DFT results

In2CuAsSe2 (#119), +3% isotropic strain within the (001) plane
functional: BEEF-vdW
average volume per atom: 28.1 A^3/atom

Hg2CdMgSe4 (#121), under uniaxial strain of +1.6% in the [100] direction
functional: hybrid DFT (HSE06)
average volume per atom: 28.6 A^3/atom

Zr5Si (R32)
functional: vdW-DF2
average volume per atom: 22.8 A^3/atom

ZnRu2W (#225)
functional: vdW-DF3-opt1
average volume per atom: 14.0 A^3/atom

Sc3MoSn2N2 (P3m1)
functional: MACE-MPA-0 (machine-learned potential)
average volume per atom: 16.5 A^3/atom

Au4NiMg2 (#139)
functional: PET-OMat-S (machine-learned potential)
average volume per atom: 17.8 A^3/atom

Ti3S3Se2Te (#146), under 1 GPa pressure
functional: HSE06+D3(BJ)
average volume per atom: 19.5 A^3/atom

Sr2TiGeO6 (Fm-3m)
functional: HISS
average volume per atom: 11.2 A^3/atom

A15 Nb3Ge (#223), under uniaxial strain of -0.75% in the [110] direction
functional: DFT (PBEsol)
average volume per atom: 16.6 A^3/atom
measured: unstrained Nb3Ge (Pm-3n): volume = 17.25 Å³/atom (diffraction)

BiIn2Sb (#115)
functional: PET-OMat-S (machine-learned potential)
average volume per atom: 38.4 A^3/atom

Ba4PI5 (#12)
functional: DFT (r2SCAN)
average volume per atom: 48.6 A^3/atom

GaZn2Y3 (#164)
functional: BEEF-vdW
average volume per atom: 23.0 A^3/atom